Computed values

ZnSnBi2 (Pmmn) | DFT-r2SCAN | unit-cell parameter a 3.413 angstrom | lattice constant b 6.086 angstrom | unit-cell parameter c 10.59 angstrom | calculated density 9.089 g cm⁻³ | mean nearest-neighbour (NN) spacing 3.001 angstrom | smallest first-neighbour distance of zinc 2.968 angstrom
Ca2TiRh3 (R-3m), +1.2% (11-20) biaxial strain | DFT-r2SCAN | unit-cell parameter a 5.737 angstrom | unit-cell parameter c 11.82 angstrom | calculated density 6.529 g cm⁻³ | mean nearest-neighbour (NN) spacing 2.693 angstrom | smallest first-neighbour distance of rhodium 2.562 angstrom | maximum first-shell Rh–neighbour separation r_max 3.238 angstrom
WMo3S2Te6 (Imm2), +0.5% (010) biaxial strain | r2SCAN+rVV10 | unit-cell parameter a 3.461 angstrom | lattice constant b 28.20 angstrom | unit-cell parameter c 5.970 angstrom | calculated density 7.418 g cm⁻³ | mean nearest-neighbour (NN) spacing 2.622 angstrom | smallest first-neighbour distance of molybdenum 2.434 angstrom
C7H5NO5 (P-1), +1.6% (100) biaxial strain | HSE06+D3 (remark: doubtful: two programs disagree under rVV10) | unit-cell parameter a 5.001 angstrom [measured: C7H5NO5 (P-1): a = 5.125, b = 8.776, c = 9.267 Å (single crystal, 120 K, single-crystal diffraction, on the paper's own axes)]